Simulation summary

B2 cobalt aluminide in Pm-3m, no. 221 was studied in WC, where its density of states within about 0.2 eV of the Fermi level equals 0.410 states/eV per atom.

cadmium oxide in Fm-3m, no. 225 (uniaxially strained by +1.6% along [111]) was studied in PBE+D3(BJ), where its density of states within about 0.2 eV of the Fermi level equals 0.041 states/eV per atom.

HfTa2C3 in P-3m1 was studied in DFT (PBEsol), where its density of states within about 0.2 eV of the Fermi level equals 0.267 states/eV per atom, its shear modulus (Hill average) equals 226.5 GPa, its Young's modulus (Hill average) equals 547.1 GPa, its elastic constant C11 equals 599.7 GPa, its elastic constant C12 equals 147.6 GPa and its elastic constant C13 equals 187.8 GPa.

Within DFT (PBE), VTaN2 in Imm2, no. 44 (remark: doubtful) is found to have a density of states within about 0.2 eV of the Fermi level of 0.092 states/eV per atom.

MoTaW2 in P4/mmm, no. 123 was studied in DFT (PBE), where its density of states within about 0.2 eV of the Fermi level equals 0.375 states/eV per atom and its mean Fermi velocity equals 7.936 10⁵ m/s.

titanium diboride in P6/mmm, no. 191 (lattice fixed to that of VB2) was studied in DFT-LDA, where its density of states within about 0.2 eV of the Fermi level equals 0.093 states/eV per atom.

VWN in P4/nmm, no. 129 was studied in DFT (PBEsol), where its density of states within about 0.2 eV of the Fermi level equals 0.438 states/eV per atom, its shear modulus (Hill average) equals 162.2 GPa, its Young's modulus (Hill average) equals 417.2 GPa, its elastic constant C11 equals 577.3 GPa, its elastic constant C12 equals 284.7 GPa and its elastic constant C13 equals 172.0 GPa.

L12 LuAl3 in Pm-3m, no. 221 was studied in DFT (PBEsol), where its density of states within about 0.2 eV of the Fermi level equals 0.320 states/eV per atom, its Drude plasma energy (mean over directions) equals 6.103 eV and its resistivity times mean free path, ρλ (mean over directions) equals 12.47 10⁻¹⁶ Ω m².

Within DFT-LDA, B2 RhAl in Pm-3m (on the lattice of RhGa) is found to have a density of states within about 0.2 eV of the Fermi level of 0.311 states/eV per atom and a mean Fermi velocity of 5.247 10⁵ m/s.

WNbC2 in Pmm2, no. 25 (lattice fixed to that of WVC2) was studied in DFT (PBE), where its density of states within about 0.2 eV of the Fermi level equals 0.525 states/eV per atom and its mean Fermi velocity equals 4.161 10⁵ m/s.

fcc platinum (+4.5% uniaxial deformation along [110], cell otherwise fixed) was studied in r2SCAN meta-GGA, where its density of states within about 0.2 eV of the Fermi level equals 1.750 states/eV per atom, its mean Fermi velocity equals 4.254 10⁵ m/s, its Drude plasma energy (mean over directions) equals 8.599 eV, its resistivity times mean free path, ρλ (mean over directions) equals 3.842 10⁻¹⁶ Ω m², its energy relative to the unstrained cell equals 26.45 meV/atom and its uniaxial stress, positive in tension equals 11.18 GPa. Experiment gives unstrained Pt (Fm-3m) a plasma energy of 5.15 eV (Drude fit by eye to infrared optical constants).

AlWCO in P3m1, no. 156 was studied in r2SCAN meta-GGA, where its density of states within about 0.2 eV of the Fermi level equals 0.416 states/eV per atom, its mean Fermi velocity equals 3.227 10⁵ m/s, its Drude plasma energy (mean over directions) equals 3.397 eV, its Drude plasma energy (in the basal plane) equals 3.713 eV, its Drude plasma energy (along c) equals 2.655 eV and its resistivity times mean free path, ρλ (mean over directions) equals 15.25 10⁻¹⁶ Ω m².

Within PBEsol+SOC, γ''-NbNi3 in I4/mmm is found to have a density of states within about 0.2 eV of the Fermi level of 0.416 states/eV per atom and a mean Fermi velocity of 4.020 10⁵ m/s.

AgAl4 in I4/m, no. 87 was studied in PBE+D2, where its density of states within about 0.2 eV of the Fermi level equals 0.355 states/eV per atom.

CrB-type nickel monoboride ((100) biaxial strain, ε = -0.8%) was studied in r2SCAN meta-GGA, where its density of states within about 0.2 eV of the Fermi level equals 0.269 states/eV per atom, its mean Fermi velocity equals 4.759 10⁵ m/s, its Drude plasma energy (mean over directions) equals 4.982 eV, its resistivity times mean free path, ρλ (mean over directions) equals 11.21 10⁻¹⁶ Ω m², its energy relative to the unstrained cell equals 1.335 meV/atom and its mean in-plane stress, positive in tension equals -3.535 GPa.

Within DFT (PBE), zirconium nitride in Fm-3m, no. 225 (lattice fixed to that of ZrC) is found to have a density of states within about 0.2 eV of the Fermi level of 0.359 states/eV per atom, a mean Fermi velocity of 9.637 10⁵ m/s, a Drude plasma energy (mean over directions) of 8.394 eV and a resistivity times mean free path, ρλ (mean over directions) of 6.900 10⁻¹⁶ Ω m². When ZrN (Fm-3m) is measured, the plasma energy is 7.66 eV (film, 295 K, Drude-Lorentz fit to published optical spectra).

rock-salt TaC in Fm-3m was studied in r2SCAN meta-GGA, where its density of states within about 0.2 eV of the Fermi level equals 0.302 states/eV per atom, its mean Fermi velocity equals 10.00 10⁵ m/s, its Drude plasma energy (mean over directions) equals 8.432 eV and its resistivity times mean free path, ρλ (mean over directions) equals 7.006 10⁻¹⁶ Ω m². Measurements on it find a plasma energy of 7.9 eV (fit to optical phase data).

Within vdW-DF-C09, Ti2CSn in P63/mmc (on the lattice of Ti2CGe) is found to have a density of states within about 0.2 eV of the Fermi level of 0.373 states/eV per atom.

AlCo2Ag in P4/mmm, no. 123 was studied in DFT-LDA, where its density of states within about 0.2 eV of the Fermi level equals 1.163 states/eV per atom, its mean Fermi velocity equals 2.020 10⁵ m/s, its spin polarisation near the Fermi level equals -70.46 % and its largest spin moment on one atom equals 0.928 μB.

Within LDA (VWN), δ-hafnium nitride (uniaxially strained by +1.6% along [110]) is found to have a density of states within about 0.2 eV of the Fermi level of 0.302 states/eV per atom, a mean Fermi velocity of 10.89 10⁵ m/s, a Drude plasma energy (mean over directions) of 9.217 eV and a resistivity times mean free path, ρλ (mean over directions) of 6.537 10⁻¹⁶ Ω m². Experimentally, HfN (Fm-3m) has a plasma energy of 7.3 eV (film, 295 K, Drude-Lorentz fit to published optical spectra).

CdPb2S2Se in I4/mmm, no. 139 was studied in DFT-LDA, where its density of states within about 0.2 eV of the Fermi level equals 0.028 states/eV per atom.

Within DFT (PBEsol), Ru3Al in Pm-3n, no. 223 (remark: doubtful) is found to have a density of states within about 0.2 eV of the Fermi level of 1.169 states/eV per atom.

Ti3Ta3Al2 in R32 was studied in r2SCAN meta-GGA, where its density of states within about 0.2 eV of the Fermi level equals 1.331 states/eV per atom, its shear modulus (Hill average) equals 52.71 GPa, its Young's modulus (Hill average) equals 141.2 GPa, its elastic constant C11 equals 215.9 GPa, its elastic constant C12 equals 110.6 GPa and its elastic constant C13 equals 119.9 GPa.

Within r2SCAN meta-GGA, CsCl-type RuTi is found to have a density of states within about 0.2 eV of the Fermi level of 0.226 states/eV per atom and a mean Fermi velocity of 7.437 10⁵ m/s.

Within DFT (PBE), NiRhAl2 in P4/mmm, no. 123 (lattice fixed to that of TiRhAl2) is found to have a density of states within about 0.2 eV of the Fermi level of 0.368 states/eV per atom, a mean Fermi velocity of 7.238 10⁵ m/s and a largest spin moment on one atom of 0.000 μB.

Within DFT (PBE), Pd2AgSn in P-6m2, no. 187 is found to have a density of states within about 0.2 eV of the Fermi level of 0.355 states/eV per atom and a mean Fermi velocity of 6.768 10⁵ m/s.

RuMo in R-3m, no. 166 was studied in DFT (PBE), where its density of states within about 0.2 eV of the Fermi level equals 1.000 states/eV per atom, its mean Fermi velocity equals 5.699 10⁵ m/s, its Drude plasma energy (mean over directions) equals 8.758 eV, its Drude plasma energy (in the basal plane) equals 9.290 eV, its Drude plasma energy (along c) equals 7.583 eV and its resistivity times mean free path, ρλ (mean over directions) equals 4.648 10⁻¹⁶ Ω m².

Within DFT (PBEsol), CsCl-type LiAg in Pm-3m, no. 221 is found to have a density of states within about 0.2 eV of the Fermi level of 0.292 states/eV per atom, a shear modulus (Hill average) of 14.83 GPa, a Young's modulus (Hill average) of 40.50 GPa, an elastic constant C11 of 54.45 GPa, an elastic constant C12 of 48.01 GPa and an elastic constant C44 of 35.47 GPa.

Within r2SCAN meta-GGA, TaHfC2 in P4/mmm, no. 123 is found to have a density of states within about 0.2 eV of the Fermi level of 0.251 states/eV per atom, a mean Fermi velocity of 8.505 10⁵ m/s, a shear modulus (Hill average) of 214.3 GPa, a Young's modulus (Hill average) of 516.6 GPa, an elastic constant C11 of 563.0 GPa and an elastic constant C12 of 174.0 GPa. In experiments on TaHfC2 (alloy, Fm-3m), the Young's modulus is 523.8 GPa.

Within WC, Nb3W3Al2 in R32, no. 155 is found to have a density of states within about 0.2 eV of the Fermi level of 0.925 states/eV per atom.

Ag3In in P-3m1 was studied in r2SCAN meta-GGA, where its density of states within about 0.2 eV of the Fermi level equals 0.292 states/eV per atom and its mean Fermi velocity equals 11.27 10⁵ m/s.

Within DFT (PBE), β-hafnium is found to have a density of states within about 0.2 eV of the Fermi level of 1.754 states/eV per atom and a mean Fermi velocity of 4.176 10⁵ m/s.